Calculated properties

formula & space group & case & theory & atomic volume [Å^3/atom] & expt. \\
\hline
BiYO$_{3}$ & R$\bar{3}$, #148 & - & LDA & 14.8 & - \\
Rh$_{7}$Ga & Fm$\bar{3}$m, #225 & - & GGA-PBEsol & 13.5 & - \\
Ga$_{8}$AsN$_{7}$ & P3m1, #156 & - & GGA-PBEsol & 12.5 & - \\
Ta$_{2}$GaC & R$\bar{3}$m, #166 & - & LDA & 13.9 & - \\
Sc$_{3}$PdAl$_{3}$Si$_{2}$ & P$\bar{6}$2m, #189 & - & MACE-MPA-0 (machine-learned potential) & 17.2 & - \\
β-tin telluride & - & -0.75% uniaxial strain along [001] & GGA-PBEsol & 30.8 & unstrained SnTe (Fm-3m): volume 31.11 Å³/atom (diffraction) \\
In$_{3}$GaTe$_{10}$ & Cm, #8 & - & rVV10 & 35.3 & - \\
Mg2Hg2SSe3 & P3m1 & - & HISS & 26.6 & - \\